DFT results

Compound  Space group  System  Functional  Remark  Result  experiment
HfPtNi2Si4 (hafnium platinum nickel silicide)  No. 6  -  TPSS  -  calculated band gap 0.00 eV  -
In2SeS  -  sheet, +3% biaxial strain in its plane  GGA-PBEsol  doubtful  directionally averaged hole effective mass (harmonic mean) 2.839 m₀  -
4H-carborundum  -  +1.6% biaxial strain in the (0001) plane  GGA-PBE  -  minimum optical phonon frequency ω_min at the Γ point (imaginary modes negative) 190.7 cm^-1; ε∞ (isotropic average) 7.205  unstrained SiC (4H, P63mc): electronic permittivity 6.56 (in the basal plane)
Mo2WS9 (molybdenum tungsten sulfide)  No. 164  -  HSE  -  calculated band gap 0.00 eV  -
K2PdCl4 (potassium palladium(II) chloride)  No. 123  -0.75% biaxial strain in the (001) plane  SCAN  -  calculated min. direct gap 1.894 eV  unstrained K2PdCl4 (P4/mmm): optical gap 1.83 eV (single crystal, 8 K, optical absorption)
InSe (indium(II) selenide)  -  free-standing 2D crystal, +4.8% biaxial strain in its plane  rSCAN  -  CBM effective mass 0.18 m₀  -
wurtzite magnesium sulphide  No. 186  -  LDA  -  calculated band gap 3.32 eV  -
Mg4Te3S  No. 8  -  HSE06@PBE  -  calculated band gap 2.64 eV  -
calcite-type zinc(II) carbonate  -  +3% biaxial strain in the (10-10) plane, other dimensions held  GGA-PBE  -  mean nearest-neighbour distance 1.470 Å; minimum distance from Zn to its nearest neighbors 2.149 Å; longest Zn bond length in the first coordination shell 2.241 Å  -
W3Mo5 intermetallic  No. 35  +2.4% uniaxial strain along [100]  r²SCAN  -  density of electronic states g(E) within roughly 0.2 eV on either side of the Fermi level 0.553 states/eV per atom; strain-induced change in total energy 10.05 meV per atom; uniaxial normal stress (compression negative) 9.034 GPa  -
Nb2S2SeTe  No. 156  -  PBE+D3(BJ)  -  formation energy from the elements -0.88 eV per atom  -
Ni3B (trinickel boride)  No. 62  at 12 GPa  r²SCAN  -  density of electronic states g(E) within roughly 0.4 eV on either side of the Fermi level 0.783 states/eV per atom  -